Calculated properties

When SnZrHfTe6 (P3m1) is calculated with PBE+D3(BJ), the density ρ is 7.200 g/cm3, the mean distance to the closest neighbouring atom is 2.904 angstrom, the lattice constant a is 3.958 angstrom, the lattice parameter c is 19.61 angstrom and the ⟨d⟩ from the Te site to its 3 NNs is 2.904 angstrom.
When SnFe3 (Fm-3m) is calculated with GGA-PBEsol, the density ρ is 9.161 g/cm3, the mean distance to the closest neighbouring atom is 2.564 angstrom, the lattice constant a is 5.921 angstrom and the ⟨d⟩ from the Fe site to its 8 NNs is 2.564 angstrom.
When TiKOSe (Pmm2) is calculated with GGA-PBE, the density ρ is 3.105 g/cm3, the mean distance to the closest neighbouring atom is 2.275 angstrom, the lattice constant a is 3.564 angstrom, the lattice parameter b is 4.304 angstrom, the lattice parameter c is 6.343 angstrom and the ⟨d⟩ from the K site to its 2 NNs is 2.721 angstrom.
When InCr3N4 (Pm-3m) is calculated with GGA-PBE (remark: not the ground state), the density ρ is 6.612 g/cm3, the mean distance to the closest neighbouring atom is 2.173 angstrom, the lattice constant a is 4.346 angstrom and the ⟨d⟩ from the Cr site to its 6 NNs is 2.173 angstrom.
When RuHfSn2O6 (Fm-3m) is calculated with GGA-PBEsol, the density ρ is 7.945 g/cm3, the mean distance to the closest neighbouring atom is 2.134 angstrom, the lattice constant a is 8.002 angstrom and the ⟨d⟩ from the Sn site to its 12 NNs is 2.830 angstrom.
We ran GGA-PBEsol on cubic BZO (started as R3m) and found that its density ρ is 6.285 g/cm3, its mean distance to the closest neighbouring atom is 2.263 angstrom, its lattice constant a is 4.181 angstrom and its minimum Zr–neighbor distance d_min is 2.090 angstrom. Experiment gives BaZrO3 (Pm-3m) a density of 6.26 g/cm³ (cubic, theoretical density) and a = 4.193 Å (cubic perovskite).
We ran GGA-PBEsol on BaCaNb2O6 (P4/mmm) and found that its density ρ is 5.842 g/cm3, its mean distance to the closest neighbouring atom is 2.165 angstrom, its lattice constant a is 4.031 angstrom, its lattice parameter c is 8.032 angstrom and its ⟨d⟩ from the Ba site to its 12 NNs is 2.886 angstrom.
When MgSiSb2 (Pna21) is calculated with GGA-PBEsol, the density ρ is 4.084 g/cm3, the mean distance to the closest neighbouring atom is 2.629 angstrom, the lattice constant a is 7.470 angstrom, the lattice parameter b is 8.958 angstrom, the lattice parameter c is 7.192 angstrom and the ⟨d⟩ from the Sb site to its 4 NNs is 2.700 angstrom.
We ran GGA-PBE on Al2GaTlSb4 (P-4m2) and found that its density ρ is 5.265 g/cm3, its mean distance to the closest neighbouring atom is 2.730 angstrom, its lattice constant a is 4.485 angstrom, its lattice parameter c is 12.78 angstrom and its ⟨d⟩ from the Tl site to its 4 NNs is 2.889 angstrom.
When In2GaSb3 (Cmc21) is calculated with GGA-PBE, the density ρ is 5.380 g/cm3, the mean distance to the closest neighbouring atom is 2.751 angstrom, the lattice constant a is 13.73 angstrom, the lattice parameter b is 7.932 angstrom, the lattice parameter c is 7.534 angstrom and the ⟨d⟩ from the Sb site to its 4 NNs is 2.813 angstrom.
We ran GGA-PBEsol on Al2YSi2 (P-3m1) and found that its density ρ is 3.365 g/cm3, its mean distance to the closest neighbouring atom is 2.583 angstrom, its lattice constant a is 4.179 angstrom, its lattice parameter c is 6.493 angstrom and its ⟨d⟩ from the Y site to its 6 NNs is 2.934 angstrom. In experiments on it, a = 4.195, c = 6.581 Å (powder, X-ray diffraction).
We ran PBE+D3(BJ) on Ga2Li2Se3Te (P3m1) and found that its density ρ is 4.674 g/cm3, its mean distance to the closest neighbouring atom is 2.516 angstrom, its lattice constant a is 3.931 angstrom, its lattice parameter c is 13.75 angstrom and its ⟨d⟩ from the Li site to its 4 NNs is 2.547 angstrom.
We ran rev-vdW-DF2 on SnSi2C3 (P3m1) and found that its density ρ is 4.605 g/cm3, its mean distance to the closest neighbouring atom is 1.885 angstrom, its lattice constant a is 2.872 angstrom, its lattice parameter c is 10.65 angstrom and its average distance from the Sn site to the atoms in its nearest-neighbour shell is 2.283 angstrom.
When vanadium dioxide(R) is calculated with LDA, the density ρ is 4.921 g/cm3, the mean distance to the closest neighbouring atom is 1.884 angstrom, the lattice constant a is 4.533 angstrom, the lattice parameter c is 2.723 angstrom and the ⟨d⟩ from the V site to its 6 NNs is 1.891 angstrom. As measured, it has a density of 4.67 g/cm³ (rutile) and a = 4.556, c = 2.86 Å (rutile, high-temperature form).
We ran GGA-PBEsol on SbB4As5 (R3m) and found that its density ρ is 5.566 g/cm3, its mean distance to the closest neighbouring atom is 2.114 angstrom, its lattice constant a is 3.337 angstrom, its lattice parameter c is 50.08 angstrom and its ⟨d⟩ from the Sb site to its 4 NNs is 3.177 angstrom.
We ran GGA-PBEsol on Cr4Na4PAs3 (Pmm2) and found that its density ρ is 4.173 g/cm3, its mean distance to the closest neighbouring atom is 2.596 angstrom, its lattice constant a is 4.039 angstrom, its lattice parameter b is 8.085 angstrom, its lattice parameter c is 6.771 angstrom and its ⟨d⟩ from the Cr site to its 8 NNs is 2.630 angstrom.
We ran GGA-PBEsol on In2SbBi (R3m) and found that its density ρ is 6.419 g/cm3, its mean distance to the closest neighbouring atom is 2.847 angstrom, its lattice constant a is 4.678 angstrom, its lattice parameter c is 22.95 angstrom and its ⟨d⟩ from the In site to its 4 NNs is 2.866 angstrom.
When Hf2Ge2TeO (P4mm) is calculated with GGA-PBE, the density ρ is 9.613 g/cm3, the mean distance to the closest neighbouring atom is 2.627 angstrom, the lattice constant a is 3.531 angstrom, the lattice parameter c is 8.949 angstrom and the average distance from the Hf site to the atoms in its nearest-neighbour shell is 2.744 angstrom.
When rocksalt germanium monosulfide is calculated with GGA-PBE, the density ρ is 4.331 g/cm3, the mean distance to the closest neighbouring atom is 2.718 angstrom, the lattice constant a is 5.435 angstrom and the ⟨d⟩ from the S site to its 6 NNs is 2.718 angstrom. As measured, GeS (amorphous) has a density of 3.31 g/cm³ (freshly precipitated powder).
When Ni3SO6 (R3) is calculated with GGA-PBEsol, the density ρ is 5.582 g/cm3, the mean distance to the closest neighbouring atom is 1.791 angstrom, the lattice constant a is 4.852 angstrom, the lattice parameter c is 13.31 angstrom and the ⟨d⟩ from the S site to its 6 NNs is 1.733 angstrom.
When AgH2N (I-4) (at 2 GPa) is calculated with r²SCAN, the density ρ is 5.045 g/cm3, the mean distance to the closest neighbouring atom is 1.339 angstrom and the average distance from the Ag site to the atoms in its nearest-neighbour shell is 2.541 angstrom.
When FePt (iron platinum) (R-3m) is calculated with GGA-PBE, the density ρ is 14.72 g/cm3, the mean distance to the closest neighbouring atom is 2.697 angstrom, the lattice constant a is 2.734 angstrom, the lattice parameter c is 13.12 angstrom and the ⟨d⟩ from the Pt site to its 12 NNs is 2.716 angstrom. Measurements on FePt (tetraferroplatinum, P4/mmm) find a density of 15.07 g/cm³.
When TaSi3C3Sn (Pmm2) is calculated with GGA-PBE, the density ρ is 5.858 g/cm3, the mean distance to the closest neighbouring atom is 2.021 angstrom, the lattice constant a is 3.053 angstrom, the lattice parameter b is 7.790 angstrom, the lattice parameter c is 5.006 angstrom and the ⟨d⟩ from the Ta site to its 4 NNs is 2.775 angstrom.
We ran GGA-PBEsol on Pt4NbBa (F-43m) and found that its density ρ is 15.13 g/cm3, its mean distance to the closest neighbouring atom is 2.845 angstrom, its lattice constant a is 7.626 angstrom and its ⟨d⟩ from the Nb site to its 16 NNs is 3.196 angstrom.